Task: estimate the PBEsol result for the (1 0 0) facet of monoclinic Pd₂Ni₃ (C2/m, No. 12) (7.3 Å film).
Answer: avg. NN distance r_NN 2.479 angstrom, slab thickness between the outermost nuclei 6.333 angstrom and smallest interatomic separation 2.458 angstrom

Q: What does SevenNet-l3i5 (machine-learned potential) give for the (11-20) surface of HgZnSe2 (R3m) (8.5 Å film)?
A: The surface energy σ is 0.17 J m⁻².

Task: estimate the PBEsol result for the V_P⁰ defect in rhombohedral InGaPAs (R3m, No. 160) (28-atom cell, from the pure elements) (remark: doubtful: it includes the strain energy of another functional's geometry).
Answer: E_form 2.58 eV

Task: estimate the r2SCAN result for tetragonal Ba₄Hf₂ZrPbO₁₂ (I4/mmm, No. 139).
Answer: E_form -3.21 eV/atom

Task: estimate the AM05 result for the Te_Sb defect in monoclinic Ir₂SbAsS₂ (P2₁, No. 4) (1 in 4) (remark: doubtful: it includes the strain energy of another functional's geometry).
Answer: substitution energy E_sub 1.08 eV

Q: What does PBEsol give for rhombohedral YSc₂In₂N₅ (R3̄m, No. 166)?
A: The lattice constant a is 3.280 angstrom and the unit-cell edge length c is 39.78 angstrom.

Q: What does r2SCAN give for a (100) film of AlCu (about 11 Å thick, with Sn for the outermost Al)?
A: The vacuum work function is 4.19 eV.

Task: estimate the MACE-MPA-0 (machine-learned potential) result for HfThSi2O8 (I-4m2).
Answer: volume per atom 12.4 Å³/atom

Task: estimate the PBEsol result for the (001) surface of β-SnF2 (P212121) (8.2 Å film) (remark: doubtful: the cells may differ in a second way, such as a distortion that only some of them made, so their differences needn't come from the stated change).
Answer: ionization potential 5.81 eV

Task: estimate the PBE result for the (1 1 0) facet of tetragonal MnFeNi₂ (P4/mmm, No. 123) (5.6 Å film).
Answer: vacuum work function 4.43 eV

Task: estimate the r2SCAN result for the (010) surface of PdNiGe2 (Pmc21) (12.0 Å film).
Answer: surface energy σ 1.56 J m⁻²

Q: What does SevenNet-0 (machine-learned potential) give for IrPd2NiGe2 (P21/m)?
A: The modulus of rigidity (Hill average) is 21.27 GPa, the Young's modulus (Voigt–Reuss–Hill average) is 60.81 GPa, the Voigt-Reuss-Hill Poisson ratio ν_VRH is 0.429, the longitudinal wave velocity of the polycrystalline aggregate is 3.892 km/s, the shear sound speed (polycrystalline) is 1.369 km/s and the elastic Debye temperature θ_D is 188.5 K.

Task: estimate the LDA result for the (101̄0) facet of hexagonal nickel(II) telluride (3.4 Å film).
Answer: vacuum work function 4.49 eV

Task: estimate the PBEsol result for rhombohedral Al₂NP (R3̄m, No. 166).
Answer: D(E) averaged from about 0.4 eV below to about 0.4 eV above E_F 0.198 states/eV per atom

Task: estimate the r2SCAN result for a sheet of NbWS3Se (remark: doubtful).
Answer: D(E) averaged from about 0.4 eV below to about 0.4 eV above E_F 0.452 states/eV per atom

Task: estimate the WC result for the As_Si defect in cubic Be₄NiSi (F4̄3m, No. 216) (1 in 8) (remark: doubtful: it includes the strain energy of another functional's geometry).
Answer: substitution energy E_sub 1.26 eV

Task: estimate the PBEsol result for the (0 1 0) facet of monoclinic ordered Ta₀.₅Nb₀.₅P (Pc, No. 7) (14.1 Å film).
Answer: avg. NN distance r_NN 2.474 angstrom, slab thickness between the outermost nuclei 13.10 angstrom and smallest interatomic separation 2.361 angstrom

Q: What does PBE give for a (0001)-oriented film of silver (about 10 Å thick, with Au for the outermost Ag) (remark: doubtful)?
A: The D(E) averaged from about 0.2 eV below to about 0.2 eV above E_F is 0.281 states/eV per atom.

Task: estimate the r2SCAN result for the V_O⁰ defect (site 2 of 6) in monoclinic ordered In₀.₅Ga₁.₅O₃ (Cm, No. 8) (30-atom cell).
Answer: largest atomic shift in the host crystal 0.196 angstrom

Task: estimate the LDA result for orthorhombic ordered NiGe₀.₅Si₀.₅ (Pmm2, No. 25).
Answer: E_form -0.31 eV/atom

Task: estimate the rSCAN result for the (1 0 0) facet of tetragonal BaNiS₂ (P4/nmm, No. 129) (4.3 Å film) (remark: doubtful).
Answer: D(E) averaged from about 0.2 eV below to about 0.2 eV above E_F 0.803 states/eV per atom

Task: estimate the PBEsol+D3(BJ) result for the (100) surface of InAl2AsSb2 (I-4m2) (8.6 Å film).
Answer: ionization potential 4.73 eV

Q: What does PBE give for the (101̄0) facet of trigonal K₃BrI₂ (P3̄m1, No. 164) (8.6 Å film)?
A: The electron affinity χ is 1.56 eV.

Task: estimate the PBE+D3(BJ) result for an ultrathin sheet of monoclinic MoReS₄ (Pm, No. 6) (1 layer).
Answer: avg. NN distance r_NN 2.389 angstrom, thickness excluding van der Waals radii 3.306 angstrom, lattice constant a 3.100 angstrom and unit cell dimension b 5.493 angstrom

Q: What does SCAN give for rhombohedral ordered In₀.₇₅Al₀.₂₅As (R3m, No. 160)?
A: The theoretical max. energy gap near E_F is 0.373 eV and the theoretical energy of the lowest unoccupied state relative to the highest occupied state is 0.373 eV.

Q: What does r2SCAN give for orthorhombic perovskite barium metaplumbate (remark: doubtful: two programs disagree under PBEsol)?
A: The average distance between Ba and its 5 nearest neighbours is 2.778 angstrom.

Q: What does PBE give for the Hg_Al defect in rhombohedral In₂GaAlO₆ (R3, No. 146) (1 in 4)?
A: The net spin magnetisation per cell is 1 Bohr magnetons and the maximum site-projected spin moment is 0.121 Bohr magnetons.

Task: estimate the r2SCAN result for the (1 1 0) facet of cubic mercury telluride (F4̄3m, No. 216) (11.8 Å film).
Answer: ionization potential 5.12 eV
In experiments on HgTe (F-43m), the ionisation energy is 5.5 eV (photoelectric threshold).

Q: What does MACE-MPA-0 (machine-learned potential) give for an ultrathin sheet of ordered CrI₀.₅Cl₂.₅ (remark: doubtful: the cell and its end members may not have kept one structure)?
A: The alloy formation energy referenced to the corresponding CrCl₃ and CrI₃ sheets is 14.95 meV per atom.

Q: What does PBE give for the Liᵢ⁰ defect in zinc-blende gallium antimonide (32-atom cell, Sb-rich) (remark: doubtful: it includes the strain energy of another functional's geometry)?
A: The E_form is 0.12 eV.

Task: estimate the WC result for the (1 0 0) facet of cotunnite (lead(II) chloride) (Pnma, No. 62) (15.1 Å film).
Answer: electron affinity χ 2.67 eV

Task: estimate the SevenNet-0 (machine-learned potential) result for orthorhombic cesium monosilicide (Cmcm, No. 63).
Answer: volume per atom 37.7 Å³/atom
As measured, CsSi (P-43n) has a volume of 38.53 Å³/atom (293 K, diffraction).